Q: What does DFT-r2SCAN give for BaTa4C6 (P4/mmm) (+1% [110] uniaxial strain)?
A: The unit-cell parameter a is 4.280 Å, the cell parameter along the c axis is 9.109 Å, the crystallographic density Dx is 9.286 g/cm³, the average distance from each atom to its closest neighbor is 2.186 Å, the shortest Ba–neighbor distance in the first coordination shell is 2.999 Å and the longest center-to-vertex distance in the Ba coordination polyhedron is 3.226 Å.

Task: estimate the DFT (LDA) result for NpCo2Si2 (I4/mmm).
Answer: total magnetic moment per atom 0.00 Bohr magnetons per atom

Task: estimate the SevenNet-l3i5 (machine-learned potential) result for tetragonal perovskite SrRuO3 (I4/mcm) (under 4.5 GPa).
Answer: volume per atom 12.2 Å³/atom
When SrRuO3 (Pnma) at ambient pressure is measured, the volume is 12.08 Å³/atom (diffraction).

Q: What does DFT-PBEsol give for KPH (P1)?
A: The unit-cell parameter a is 4.886 Å, the b-axis lattice constant is 5.683 Å, the cell parameter along the c axis is 5.986 Å, the crystallographic density Dx is 1.644 g/cm³, the average distance from each atom to its closest neighbor is 1.855 Å and the shortest K–neighbor distance in the first coordination shell is 2.636 Å.

Q: What does MACE-MPA-0 (machine-learned potential) give for MgMnCoPt (P-42m) ((100)-plane biaxial strain: -1%)?
A: The strain energy is 0.447 meV atom⁻¹ and the average in-plane stress (tensile positive) is -0.464 GPa.

Q: What does DFT-PBEsol give for BaNi2Si (P6_3/mmc)?
A: The unit-cell parameter a is 4.020 Å, the cell parameter along the c axis is 10.97 Å, the crystallographic density Dx is 6.116 g/cm³ and the average distance from each atom to its closest neighbor is 2.529 Å.

Q: What does LDA+SOC give for CS2 (P4_2/mnm) (remark: doubtful)?
A: The harmonic average of the effective mass of holes over crystal directions is 1.127 m_e.

Q: What does N12 give for Ag2ScAsSe4 (Imma)?
A: The volume per atom is 21.0 Å³/atom.

Q: What does DFT-PBEsol give for Cs2AuCuTe2 (C2/m)?
A: The theoretical E_gap is 1.32 eV.

Q: What does r2SCAN+D3(BJ) give for C7H8Te (P21) (remark: doubtful)?
A: The effective mass of electrons is 1.55 m_e.

Q: What does DFT-PBEsol give for PbHfO3 (Amm2)?
A: The effective mass of electrons is 0.33 m_e.

Q: What does HSE06+D3 give for BTe3O3F15 (P63/m) (-3% biaxial strain in the (0001) plane)?
A: The theoretical Eg^dir is 6.539 eV, the strain energy is 5.953 meV atom⁻¹ and the average in-plane stress (tensile positive) is -1.746 GPa.

Task: estimate the SCAN result for Ta3NbO10 (P1) (-1.5% uniaxial strain along [100]).
Answer: theoretical Eg^dir 3.493 eV

Task: estimate the DFT-r2SCAN result for Mn3FeGe2F12 (C2) (keeping the Mn3FeSn2F12 lattice).
Answer: maximum local spin moment 4.333 Bohr magnetons

Task: estimate the DFT-HSE06 result for MnCd7SeTe7 (Pmm2).
Answer: maximum local spin moment 4.532 Bohr magnetons

Q: What does HSE06+D3(BJ) give for C17H10N5O8Se4 (P-1) (remark: doubtful: the cell isn't fully relaxed)?
A: The ΔEf is -0.05 eV/atom.

Q: What does rVV10 give for C26H20N2O4Se4 (C2/c) (remark: without LO-TO splitting)?
A: The ω_max(Γ) is 3122 cm^-1.

Q: What does DFT-PBEsol give for MnAgCu2 (R-3m)?
A: The near-Fermi-level density of states (DOS, window half-width ≈ 0.4 eV) is 0.434 states/eV per atom and the maximum local spin moment is 3.677 Bohr magnetons.

Task: estimate the vdW-DF2 result for Sc2MnCuSi4 (Amm2).
Answer: near-Fermi-level density of states (DOS, window half-width ≈ 0.2 eV) 0.504 states/eV per atom

Task: estimate the DFT-r2SCAN result for ZnNbF6 (Fm-3m) (-1% biaxial strain in the (001) plane).
Answer: volume per atom 15.7 Å³/atom

Task: estimate the MACE-MPA-0 (machine-learned potential) result for HgVF6 (R-3).
Answer: C11 16.23 GPa, C12 11.27 GPa, C13 11.65 GPa, C33 26.38 GPa and C44 0.26 GPa

Q: What does DD-r2SCANH give for Sr2HfPtO6 (Fm-3m) (under 10 GPa)?
A: The theoretical Eg^dir is 4.300 eV.

Q: What does HSE06+BSE give for CdZrF6 (Cmme) (keeping the PbZrF6 lattice)?
A: The binding energy of the first direct exciton is 1.250 eV, the lowest optically allowed excitonic transition energy is 5.249 eV, the onset energy of strong light absorption (abs. coeff. 10/μm) is 5.149 eV, the reflectivity at 589 nm is 6.527 % and the 589 nm refractive index is 1.686.

Task: estimate the DFT-PBEsol result for NbZn2 (I4/mmm).
Answer: min. optical phonon freq. at Γ (imag. as negative) 156.3 cm^-1

Task: estimate the DFT-PBEsol result for Ca2Co3Zn (R-3m) (on the lattice of Ca2Rh3Zn).
Answer: near-Fermi-level density of states (DOS, window half-width ≈ 0.2 eV) 0.934 states/eV per atom, electron spin polarization in an energy window around EF -62.75 % and maximum local spin moment 1.295 Bohr magnetons

Task: estimate the DFT-HSE06 result for AuPdNiGa (Pmmm).
Answer: near-Fermi-level density of states (DOS, window half-width ≈ 0.2 eV) 0.210 states/eV per atom and average Fermi velocity 4.029 10⁵ m/s

Q: What does DFT-r2SCAN give for ordered Al0.25Ga0.75P0.25Sb0.625As0.125 (Cm) (remark: doubtful: the gap is so narrow that the bands may be inverted)?
A: The harmonic average of the effective mass of holes over crystal directions is 0.129 m_e.

Task: estimate the PBEsol+SOC result for MnO (Cm).
Answer: total magnetic moment per atom 0.00 Bohr magnetons per atom

Q: What does MS-PBEl give for VRu3 (Pm-3m)?
A: The volume per atom is 13.4 Å³/atom.

Q: What does DFT-r2SCAN give for ordered Ta0.1Nb0.9 (P4/mmm) ((001)-plane biaxial strain: -1%)?
A: The average in-plane stress (tensile positive) is -2.141 GPa.

Task: estimate the DFT-r2SCAN result for ordered AgAl0.5In0.5S0.5Te1.5 (P1).
Answer: effective mass of electrons 0.13 m_e

Task: estimate the SevenNet-0 (machine-learned potential) result for RhCoAl (Fmmm) (remark: doubtful: it relaxed to a cell whose proportions differ from the given one's by over 8%; without LO-TO splitting).
Answer: ω_max(Γ) 402 cm^-1